Simulation summary

the Σ13 (320)[001] symmetric tilt grain boundary in rutile TiO2; HSE06 (remark: from thin grains and few k-points, so it can be tenths of an eV off; the two grains' band edges are offset, which narrows the gap; may depend on the cell's size); calculated band gap 2.80 eV; highest occupied level relative to the bulk valence band maximum -0.21 eV; lowest empty level relative to the bulk conduction band minimum -0.35 eV
GaN [P6$_{3}$mc], WZ, [2$\bar{1}$$\bar{1}$0] tension, other σ$_{ij}$ = 0; HSE06 on r2SCAN geometries (remark: on a coarse k-mesh that may miss the band edges); band gap (at r2SCAN's highest stress) 1.75 eV
Σ11 (113)[1-10] symmetric tilt grain boundary in diamond-cubic C; GGA-PBEsol (remark: from thin grains and few k-points, so it can be tenths of an eV off); calculated band gap 3.73 eV
Ge [Fd$\bar{3}$m], under equibiaxial tensile strain in the (100) plane, relaxed along the normal; r²SCAN (remark: on a coarse k-mesh that may miss the band edges); band gap (at r2SCAN's highest stress) 0.00 eV
GaAs [F$\bar{4}$3m], ordered alloy with Be substituting for 1 of 8 Ga atoms, neutral Ga$_{7}$BeAs$_{8}$ supercell, space group F$\bar{4}$3m, (111)[11$\bar{2}$] shear, all other stress components relaxed; HSE06 on r2SCAN geometries (remark: on a coarse k-mesh that may miss the band edges); band gap (from the highest filled to the lowest empty level, so zero if the guest adds carriers, at r2SCAN's highest stress) 0.00 eV
Si [Fd$\bar{3}$m], brittle cleavage parallel to the (211) crystallographic plane, cut within an atomic layer, leaving some of its atoms on each side; r²SCAN (remark: this cut was chosen for its relaxed work, and a flat one may break fewer bonds; on a k-mesh that may miss the band edges); calculated band gap (at a rigid opening of 1.05 Å) 0.13 eV; calculated band gap (at a rigid opening of 1.4 Å) 0.00 eV; calculated band gap (at a rigid opening of 1.9 Å) 0.00 eV; calculated band gap (at a rigid opening of 2.6 Å) 0.00 eV; calculated band gap (at a rigid opening of 3.6 Å) 0.00 eV
InSb [F$\bar{4}$3m], under [111] uniaxial tensile stress; HSE06 on r2SCAN geometries (remark: on a coarse k-mesh that may miss the band edges); band gap (at r2SCAN's highest stress) 0.00 eV
NbP [I4$_{1}$md], freestanding (112) thin film (t = 0.44 nm), 4 atomic layers thick, inequivalent surfaces, Nb termination on top; RPBE on rescaled r2SCAN geometries; calculated band gap 0.06 eV [measured: undoped NbP (non-centrosymmetric tetragonal, I41md): band gap 0 eV (metallic, no gap)]
InP [F-43m], in tension along [210], other stresses relaxed; r²SCAN (remark: on a k-mesh that may miss the band edges); calculated band gap (at 0% tensile strain) 1.02 eV; calculated band gap (at 1% tensile strain) 0.96 eV; calculated band gap (at 2.5% tensile strain) 0.88 eV; calculated band gap (at 5% tensile strain) 0.75 eV; calculated band gap (at 7.5% tensile strain) 0.62 eV; calculated band gap (at 10% tensile strain) 0.52 eV
free-standing monolayer SnO; rev-vdW-DF2; calculated band gap 3.05 eV
MgO [Fm$\bar{3}$m], under [111] uniaxial tensile stress; r²SCAN (remark: on a k-mesh that may miss the band edges; past the first instability in r2SCAN); calculated band gap (at 47.5% tensile strain) 0.00 eV; calculated band gap (at 50% tensile strain) 0.00 eV
HfO$_{2}$ [P2$_{1}$/c], monoclinic baddeleyite phase, a < b < c, β = 100°, sheared on the (110) plane in the [00$\bar{1}$] direction, other stresses relaxed to zero; r²SCAN (remark: on a k-mesh that may miss the band edges); calculated band gap (at 0% shear strain) 4.55 eV; calculated band gap (at 1.4% shear strain) 4.51 eV; calculated band gap (at 3.5% shear strain) 4.47 eV; calculated band gap (at 7% shear strain) 4.43 eV; calculated band gap (at 8.8% shear strain) 4.42 eV; calculated band gap (at 10.5% shear strain) 4.39 eV
AlN [P6$_{3}$mc], ordered alloy with Ge substituting for 1 of 8 Al atoms, wurtzite phase, neutral Al$_{7}$GeN$_{8}$ cell with P3m1 symmetry, sheared on the (10$\bar{1}$0) plane in the [$\bar{1}$2$\bar{1}$0] direction, all other stresses relaxed to zero; r²SCAN (remark: run without spin, though a magnetic state lies lower at the highest stress; on a coarse k-mesh that may miss the band edges); band gap (from the highest filled to the lowest empty level, so zero if the guest adds carriers, at r2SCAN's highest stress) 0.00 eV
Al$_{2}$O$_{3}$ [R$\bar{3}$c], corundum structure, equibiaxial tensile strain in the (0001) plane, out-of-plane stress relaxed; HSE06 on r2SCAN geometries (remark: past the first instability in r2SCAN; on a coarse k-mesh that may miss the band edges); band gap (at r2SCAN's highest stress) 3.15 eV
PbS [Fm$\bar{3}$m], brittle cleavage parallel to the (100) crystallographic plane, lead and sulfur in the top layer of each fracture surface, split between planes spaced 2.99 Å apart; r²SCAN (remark: on a k-mesh that may miss the band edges); calculated band gap (at a rigid opening of 0.15 Å) 0.96 eV; calculated band gap (at a rigid opening of 0.3 Å) 0.97 eV; calculated band gap (at a rigid opening of 0.45 Å) 0.98 eV; calculated band gap (at a rigid opening of 0.6 Å) 1.00 eV; calculated band gap (at a rigid opening of 0.8 Å) 1.03 eV; calculated band gap (at a rigid opening of 1.05 Å) 1.07 eV
the (201) twin boundary in β-Ga2O3; r²SCAN (remark: from thin grains and few k-points, so it can be tenths of an eV off; may depend on the cell's size); calculated band gap 2.73 eV